Calculated properties

Crystal, Space group, System, Theory, Remark, Maximum zone-center phonon frequency (no LO-TO splitting) [1/cm], experimental value
ScP2S4Br, P4/mmm, -, PET-MAD-S 1.6 (machine-learned potential), without LO-TO splitting, 332, -
Ba2AgAuBi2, P-6m2, under uniaxial strain of -1% in the [0001] direction, LDA, without LO-TO splitting, 138, -
InGaAlN3, P3m1, -, PET-OMat-S (machine-learned potential), without LO-TO splitting, 623, -
Sr2Hg4CdAl, R-3m, -, PBE, without LO-TO splitting, 121, -
AlBNAs, R3m, -, PBE, without LO-TO splitting, 839, -
LuYO3, P3m1, -, MACE-MPA-0 (machine-learned potential), without LO-TO splitting, 493, -
WAg, Pm-3m, -, rev-vdW-DF2, without LO-TO splitting, 161, -
Al3As2Sb, Imm2, "under uniaxial strain of +2% in the [010] direction, other dimensions fixed", MACE-MPA-0 (machine-learned potential), without LO-TO splitting, 312, -
B3 aluminium phosphide, -, (110) plane strained biaxially by -1%, PBEsol, without LO-TO splitting, 444, unstrained AlP (F-43m): zone-centre TO phonon 54.6 meV (300 K)
Hf3Si3N8, P-6, -, PET-OMat-S (machine-learned potential), without LO-TO splitting, 938, -
CoTl3, P42/mnm, -, SevenNet-l3i5 (machine-learned potential), without LO-TO splitting, 146, -
hexagonal-diamond Ge, P63/mmc, +1.2% biaxial strain in the (10-10) plane, GFN1-xTB (tight binding), without LO-TO splitting, 229, "unstrained Ge (4-layer polytype, P63/mmc): highest zone-centre phonon 299 cm⁻¹ (powder, Raman)"